At the DD-r2SCANH level, rhombohedral aluminum carbide ((10-10) biaxial strain, ε = -1%) shows a calculated band gap of 2.3 eV. Experiment gives unstrained Al4C3 (R-3m) a band gap of 2.3 eV (single crystal, optical absorption). According to AM05, hexagonal ordered RhZn2Ge0.5Si0.5 (P-6m2, No. 187) (remark: doubtful: it includes the strain energy of another functional's geometry) has an energy of formation of -0.4 eV per atom. According to r²SCAN, orthorhombic Pt2IrAg (Pmmm, No. 47) has a density of states within about 0.2 eV of the Fermi level of 1.167 states/eV per atom, a mean Fermi velocity of 2.841 10⁵ m/s, a Drude plasma energy (mean over directions) of 5.360 eV and a resistivity times mean free path, ρλ (mean over directions) of 7.917 10⁻¹⁶ Ω m². According to r2SCAN+D3(BJ)-ATM, MgAg2SnS4 (P-42m) (remark: doubtful) has a mean electronic relative permittivity of 5.984 and a long-wavelength refractive index (mean over directions) of 2.446. At the BLYP level, RhPtZnCd (Pmmm) shows a volume of 17 Å³ per atom. At the r²SCAN level, trigonal BaMg2PAs (P3m1, No. 156) (remark: without LO-TO splitting) shows a top optical phonon of 304 cm⁻¹. According to LDA, Ba3MgO4 (Cmmm) has a hole mass (harmonic mean over directions) of 0.832 m_e. At the HLE17 level, trigonal Cd5HgTe6 (P31m, No. 157) shows a hole mass (harmonic mean over directions) of 0.268 m_e. At the LDA level, hexagonal Mg3BN3 (magnesium boron nitride) (P63/mmc, No. 194) shows a static permittivity of 9. According to HSE06, rhombohedral ZnInAsSe (R3m, No. 160) has a calculated smallest direct gap of 0.976 eV. At the rev-vdW-DF2 level, tetragonal V2Se (P4/nmm, No. 129) (at the lattice parameters of Ta2Se) shows a density of states within about 0.2 eV of the Fermi level of 0.930 states/eV per atom. At the SG4 level, tetragonal TiMo (I4/mmm, No. 139) shows a volume of 16 Å³ per atom.